First-principles data

Within hybrid DFT (HSE06), VAu₅ in Amm2, orthorhombic is found to have a computed band gap of 0.0 eV.

Within hybrid DFT (HSE06), ScZrNi₄Al₂ in P6̄m2, hexagonal is found to have a computed band gap of 0.0 eV.

Within HISS, CaAuAl in P6̄2m, hexagonal is found to have a computed band gap of 0.0 eV.

Within HSEsol, Au3Pd2In in P-6m2 is found to have a computed band gap of 0.0 eV.

Within DFT (LDA), Ga₃AsSb₂ in P3m1, trigonal (under 2 GPa) is found to have a computed band gap of 0.0 eV.

Within DFT-PBEsol, KNaSe₆At₂ in R3, rhombohedral is found to have a computed band gap of 1.0 eV.

Zr2CTe in P63/mmc was studied in r2SCAN+SOC, where its computed band gap equals 0.0 eV.

Pb4GeSn3 in Amm2 (-1.6% biaxial strain in the (010) plane) was studied in DFT (r2SCAN), where its computed band gap equals 0.0 eV.

V₂In in I4/mmm, tetragonal (ε_[001] = +1.5%, uniaxial) was studied in vdW-DF-cx, where its computed band gap equals 0.0 eV.

TaRh₂ in Cmcm, orthorhombic was studied in AM05, where its computed band gap equals 0.0 eV.

Lu3TaO7 in C2221 was studied in hybrid DFT (HSE06), where its computed band gap equals 5.1 eV.

K4GaBr5 in I4 (+2% biaxial strain in the (001) plane) was studied in rSCAN, where its computed band gap equals 3.9 eV.

CaRh₂GaSi in I4mm, tetragonal (under 15 GPa) was studied in DFT-PBEsol, where its computed band gap equals 0.0 eV.

Be4SO3 in Amm2 (-2% biaxial strain in the (001) plane) was studied in hybrid DFT (HSE06), where its computed band gap equals 4.0 eV.

SiC in I2₁2₁2₁, orthorhombic was studied in TASK, where its computed band gap equals 0.0 eV. Experiment gives SiC (8H, P63mc) a band gap of 2.86 eV (indirect, exciton gap).

InCdSb in P6₃mc, hexagonal was studied in hybrid DFT (HSE06), where its computed band gap equals 0.0 eV.

Within DFT-PBEsol, Mn₂Fe₂HfZrSi₄ in C222, orthorhombic (shear strain of +3.6% between the [010] and [001] directions) is found to have a computed band gap of 0.0 eV.

Within r2SCAN+D4, MgCdZn₃S₅ in R3m, rhombohedral ((0001)-plane biaxial strain: +2%) is found to have a computed band gap of 2.3 eV.

CdZnSeTe in R3m, rhombohedral ((101̄0)-plane biaxial strain: +1.6%) was studied in DD-RSH-CAM, where its computed band gap equals 1.6 eV.

Hf2PtSe4Te2 in Cm was studied in r2SCAN+rVV10, where its computed band gap equals 0.3 eV.

Within GW (G₀W₀@r2SCAN), SrSb₂SnO₆ in R3, rhombohedral is found to have a computed band gap of 4.6 eV.

Cd2Cu5O7 in R3m was studied in DFT (r2SCAN), where its computed band gap equals 0.0 eV.

InSbSe in Pm, monoclinic was studied in SCAN+rVV10, where its computed band gap equals 1.0 eV.

TiAl in Pnma was studied in r2SCAN+rVV10, where its computed band gap equals 0.0 eV. Experimentally, TiAl (phase not stated) has a band gap of 0 eV (metallic, no gap).

Within hybrid DFT (HSE06), ZrPt₂S₂Te₄ in P3m1, trigonal ((0001)-plane biaxial strain: +2.25%) is found to have a computed band gap of 0.0 eV.

Within HSEsol, Ca4GeSe5 in I4 is found to have a computed band gap of 2.6 eV.

Within DFT (r2SCAN), rhombohedral Al4C3 in R-3m (-2.4% uniaxial strain along [11-20]) is found to have a computed band gap of 1.5 eV. When unstrained Al4C3 (R-3m) is measured, the band gap is 2.3 eV (single crystal, optical absorption).

BaAgO₂ in P4/mmm, tetragonal was studied in BEEF-vdW, where its computed band gap equals 0.0 eV.

Within DD-r2SCANH, SiO₂ in P2₁/c, monoclinic ((100)-plane biaxial strain: +0.75%) is found to have a computed band gap of 10.5 eV. Experiment gives unstrained SiO2 (quartz, P3121) a band gap of 9.0 eV (approximate).

Within mTASK, Mg2Si2P3Sb in C2 is found to have a computed band gap of 2.1 eV.

InSnCu₄ in F4̄3m, cubic was studied in vdW-DF2, where its computed band gap equals 0.0 eV.

Within hybrid DFT (HSE06), Ga₄PAs₂Sb in I4̄, tetragonal (ε_[110] = -3%, uniaxial) is found to have a computed band gap of 1.0 eV.